Simulation summary

CAM-B3LYP run on Ba₂V₄Te₃O₁₈ (C2/c), on the r2SCAN structure finished: computed electronic band gap = 7.24 eV
vdW-DF-cx run on BaV₂O₆·H₂O (P2₁2₁2₁) finished: G (polycrystalline average) = 18.0 GPa, tensile modulus (isotropic) = 45.8 GPa, Poisson coefficient ν in the isotropic approximation = 0.274, stiffness matrix element C11 = 62.2 GPa, stiffness matrix element C12 = 30.0 GPa, stiffness matrix element C13 = 22.8 GPa
HSE06+D3 run on La3CuO2S3 (Pnma) finished: computed electronic band gap = 1.80 eV
BEEF-vdW run on kagome CsTi₃Bi₅ finished: K_0 = 22 GPa
vdW-DF3-opt2 run on Co₂VGa (Fm3̄m) finished: Co spin moment = 0.92 Bohr magnetons, V spin moment = 0.22 Bohr magnetons
HSE06+D3 run on TbPO₄ (I4₁/amd) (remark: of the electrons alone, at long wavelengths) finished: real part of the refractive index = 1.74, refractive index anisotropy (Δn) = 0.0952 [measured: refractive index = 1.677 (at 589 nm, in the basal plane)]
OFR2 run on L12 CoPt₃ finished: atomic volume = 14.2 Å3/atom [measured: volume = 14.06 Å³/atom (diffraction)]
r²SCAN+D3 run on sulvanite-type Cu₃NbSe₄ finished: computed electronic band gap = 1.52 eV [measured: band gap = 2.14 eV (powder, optical absorption)]